1. Mg6Ir5Cu (#65): DFT-r2SCAN volume per atom 14.8 Å³/atom
2. Ca5In2Bi6 (#55): r2SCAN+rVV10 volume per atom 31.5 Å³/atom
3. C10H12ClNO3 (#4): r2SCAN+rVV10 volume per atom 9.1 Å³/atom
4. HfRhPtAl (#119): DFT-r2SCAN volume per atom 15.7 Å³/atom
5. Mg2Pd9Zn (P4/mmm): DFT-r2SCAN volume per atom 15.0 Å³/atom
6. YRh6Si4 (#187): DFT-r2SCAN volume per atom 14.4 Å³/atom
7. Mg2CoIr5B2 (#127): DFT-r2SCAN volume per atom 12.8 Å³/atom
8. UO2(IO3)2 (#14): DFT-r2SCAN volume per atom 16.3 Å³/atom; vs measured: volume 16.17 Å³/atom (diffraction)
9. SrCaCu4Ge2 (#187): DFT-r2SCAN volume per atom 19.4 Å³/atom
10. Fe2RuIr6 (#2): DFT-r2SCAN volume per atom 13.7 Å³/atom
11. Sr7Y6SeF30 (#148): DFT-r2SCAN volume per atom 13.5 Å³/atom
12. TlAlTiO4 (Imm2): DFT-r2SCAN volume per atom 17.0 Å³/atom
13. Ba4UPu3O12 (#12): DFT-r2SCAN volume per atom 17.1 Å³/atom
14. Sc3Co2Ga4 (#12): DFT-r2SCAN volume per atom 16.9 Å³/atom
15. Ba2AuIn3Al4 (#115): DFT-r2SCAN volume per atom 25.6 Å³/atom
16. CrSnSe3 (#148): r2SCAN+rVV10 volume per atom 23.9 Å³/atom
17. KNaTeO3 (#147): DFT-r2SCAN volume per atom 17.9 Å³/atom
18. CsCdAsS3 (#14): r2SCAN+rVV10 volume per atom 29.4 Å³/atom; vs measured: volume 29.41 Å³/atom (296 K, diffraction)
19. C16H17N3O2 (#2): r2SCAN+rVV10 volume per atom 9.0 Å³/atom
20. BaOs2O8 (#12): r2SCAN+rVV10 volume per atom 15.5 Å³/atom
21. C6H16N2S4W (#2): r2SCAN+rVV10 volume per atom 10.8 Å³/atom; vs measured: volume 11.14 Å³/atom (293 K, diffraction)
22. NH4CmP4O12 (#15): DFT-r2SCAN volume per atom 11.2 Å³/atom
23. K7O2ICl2 (#139): r2SCAN+rVV10 volume per atom 28.9 Å³/atom
24. La6Fe2Zn (#71): DFT-r2SCAN volume per atom 29.3 Å³/atom